Compound & Symmetry & Case & Method & Remark & Result & lab value \\
\hline
Tl3AsSe3 & R3m & - & PET-MAD-S 1.6 (machine-learned potential) & - & average volume per atom 30.5 Å³/atom & volume = 28.50 Å³/atom (diffraction) \\
cubic CoRu & Pm-3m & - & PW91 & doubtful: it includes the strain energy of another functional's geometry & relative energy vs. the Cmmm polymorph -48.67 meV per atom & - \\
trigonal Mg2Cl3Br & P3m1 & - & HSE06@PBE & - & computed minimum direct energy gap 5.782 eV & - \\
In5Al3N8 & C2/m & - & GGA-PBEsol & - & conduction-band effective mass 0.16 m₀ & - \\
Mo2S2SeTe & P3m1 & +0.5% biaxial strain in the (0001) plane & rVV10 & - & strain along the (0001) plane normal -0.253 % & - \\
Li3LaBi2 & P-3m1 & -1% biaxial strain in the (0001) plane & PET-OMat-S (machine-learned potential) & - & average volume per atom 24.3 Å³/atom & unstrained Li3LaBi2 (P-3m1): volume = 24.06 Å³/atom (200 K, diffraction) \\
MnFeCo4Ni2 & P3m1 & -2% biaxial strain in the (0001) plane & GGA-PBEsol & - & density of states N(E) averaged over approximately EF ± 0.2 eV 1.169 states/eV per atom; spin polarization near the Fermi level -24.07 %; largest local spin magnetic moment μ_spin 2.074 μB; strain energy Es 14.44 meV per atom; mean in-plane stress σ∥ (positive = tensile) -11.60 GPa & - \\
monoclinic AlSc2LaN4 & P2/m & in the YSc2AlN4 lattice & PET-OMAD-S (machine-learned potential) & - & G_VRH 79.53 GPa; Hill-averaged Young's modulus 212.4 GPa; Poisson's ratio νH in the Hill approximation 0.335; longitudinal wave velocity of the polycrystalline aggregate 7.505 km/s; shear sound speed (polycrystalline) 3.737 km/s; ΘD (elastic) 555.2 K & - \\
orthorhombic SnSi3O8 & Cmmm & uniaxially strained by +2.4% along [100], zero transverse strain & HSE06@PBE & - & computed band-gap energy 5.12 eV & - \\
monoclinic VTa3O10 & Pm & biaxial ε∥ = +1.5%, (001) plane & r²SCAN & - & directionally averaged hole effective mass (harmonic mean) 2.731 m₀; strain energy Es 4.676 meV per atom; mean in-plane stress σ∥ (positive = tensile) 3.836 GPa & - \\
TaAlSe2Te2 & - & two-dimensional crystal, uniaxial Δa/a0 = -1.5%, with a the shortest lattice vector & SevenNet-l3i5 (machine-learned potential) & doubtful: it relaxed to a cell whose proportions differ from the given one's by over 8% & strain energy Es 0.980 meV per atom; 2D uniaxial stress σ (positive in tension) -0.526 N/m & - \\
cubic PbZnEr & F-43m & biaxial ε∥ = +3%, (001) plane & GGA-PBEsol & not the ground state & average volume per atom 25.6 Å³/atom & - \\
tetragonal RuHfSr3O7 & I4mm & biaxial ε∥ = +1.6%, (001) plane & GGA-PBE & - & lattice parameter a 4.117 Å; unit-cell parameter c 20.59 Å; theoretical density 6.227 g/cc; mean nearest-neighbour distance 2.166 Å; minimum first-shell distance around Sr 2.414 Å; maximum distance from Sr to its first-shell neighbors 2.948 Å & - \\
rhombohedral GaLaO3 & - & biaxial ε∥ = +0.75%, (0001) plane & GGA-PBEsol & - & strain along the (0001) plane normal -0.503 % & - \\
orthorhombic La2Na2Sb2O & Imm2 & - & MACE-MPA-0 (machine-learned potential) & - & G_VRH 25.01 GPa; Hill-averaged Young's modulus 63.96 GPa & - \\
orthorhombic SnGeSe2 & Pmc21 & uniaxially strained by -1% along [100] & GLLB-SC & - & computed band-gap energy 1.13 eV & - \\